trigonal K3NaTeSeO8 (P3m1, trigonal) by LDA => theoretical bandgap 2.79 eV
(11-20) hexagonal Nb2CO surface (P-6m2, hexagonal), 9.0 Å film by LDA => theoretical bandgap 0.00 eV
orthorhombic zinc metasilicate (ZnSiO3) (Ibam, orthorhombic) by PBE0 => theoretical bandgap 6.14 eV
(001) gamma-stannous fluoride surface, 8.2 Å film by HSE06@PBE => theoretical bandgap 4.55 eV
potassium chloride (KCl), slab model of the (110) surface, about 11 Å thick, with Ag for the outermost K by PBE0@PBE => theoretical bandgap 4.46 eV
W2Re (Fmmm) by revPBE => theoretical bandgap 0.00 eV
monoclinic cesium gold copper oxide (Cs2AuCuO2) (C2/m, monoclinic) by r2SCANh => theoretical bandgap 2.03 eV
Al4PAs2Sb (P3m1), (11-20) surface, 4.1 Å film by PBE0@PBE => theoretical bandgap 3.22 eV
Sc3Ga2N5 (I4/mmm) by r2SCANh => theoretical bandgap 1.48 eV
orthorhombic SiP (Cmc21) by HSE06@PBE => theoretical bandgap 1.60 eV [lab value: band gap 1.71 eV]
monoclinic Cu2GeS3 (Cc) by LDA (remark: doubtful: the gap is so narrow that the bands may be crossed or inverted) => theoretical bandgap 0.08 eV [lab value: band gap 1.59 eV (exciton photoluminescence)]
trigonal Cd6S3Te2Se (P31m, trigonal) by HSE06 => theoretical bandgap 1.17 eV
monoclinic ordered Cd0.5Hg0.5Br2 (C2/m, monoclinic), ultrathin sheet, 2 layers by HSE06@PBE => theoretical bandgap 3.12 eV
stishovite (SiO2) (P42/mnm), (001) surface, 8.1 Å film by HSE06@PBE => theoretical bandgap 4.40 eV [lab value: bulk SiO2 (P42/mnm): optical gap 8.75 eV (single crystal, 290 K, optical absorption threshold)]
orthorhombic gallium aluminum arsenide (Ga2AlAs3) (Imm2, orthorhombic) by PBE => theoretical bandgap 0.68 eV
(11-20) trigonal Nb2CN surface (P3m1, trigonal), 9.8 Å film by PBEsol => theoretical bandgap 0.00 eV
cubic scandium magnesium carbide (Sc3MgC) (Pm-3m, cubic) by PBE => theoretical bandgap 0.00 eV
YOBr (P4/nmm) by PBE0@PBE => theoretical bandgap 6.70 eV
monoclinic BaSr3Mg2P3Cl3 (Cm, monoclinic) by PBE => theoretical bandgap 0.56 eV
SnBiSbTe4 (R3m), sheet, 2 layers by r²SCAN => theoretical bandgap 0.59 eV
monoclinic ordered Ga0.6Al0.4P0.4As0.6 (Cm, monoclinic) by PBEsol => theoretical bandgap 0.93 eV
zinc-blende BeSe (F-43m) by GW (G0W0@PBE) => theoretical bandgap 3.65 eV [lab value: band gap 4.3 eV (adamantine, 300 K)]
titanium diantimonide (TiSb2), slab model of the (101) surface, about 11 Å thick by PBE => theoretical bandgap 0.00 eV
triclinic SnSiGeO6 (P1, triclinic) by HSE06@PBE => theoretical bandgap 4.87 eV